VCeO4 [I41/amd]
functional: r2SCAN+U
V/N: 14.7 A^3/atom
measured: volume 14.62 Å³/atom (diffraction)